Compound; Space group; Method; Result; experimental value
hexagonal Ba3SnN; P63/mmc; r²SCAN; mean atomic volume 35 Å^3/atom; -
monoclinic BiTaO4 (bismuth tantalate); C2/c; r2SCAN+rVV10; calculated electronic band gap 3.3 eV; BiTaO4 (P-1): band gap 2.77 eV (powder, UV-visible diffuse reflectance)
CdSiP2; Pna21; r²SCAN; ion-clamped dielectric constant 9.49; -
tetragonal RaNi2As2; I4/mmm; r2SCAN, for the best-conducting or the mean polarisation; lowest plasmon energy (best-conducting or mean polarization) 11.27 eV; -